DFT results

Calculations on Ga$_{3}$P$_{2}$N (I$\bar{4}$m2) with HSE06@PBE yield a theoretical smallest direct gap of 1.096 eV.

In experiments on PdO (P42/mmc) at ambient pressure, the band gap is 1.0 eV. Calculations on tetragonal PdO (pressure: 15 GPa) with HSE06 yield a theoretical smallest direct gap of 0.953 eV.

In the lab, unstrained ZnO (zinc blende, F-43m) shows a band gap of 3.27 eV. With PBE0@PBE, we obtain for B3 ZnO (+1% (001) biaxial strain) a theoretical smallest direct gap of 3.124 eV.

Experimentally, NaBr (Fm-3m) has a band gap of 7.1 eV. Calculations on rock-salt NaBr with WC yield a theoretical smallest direct gap of 4.082 eV.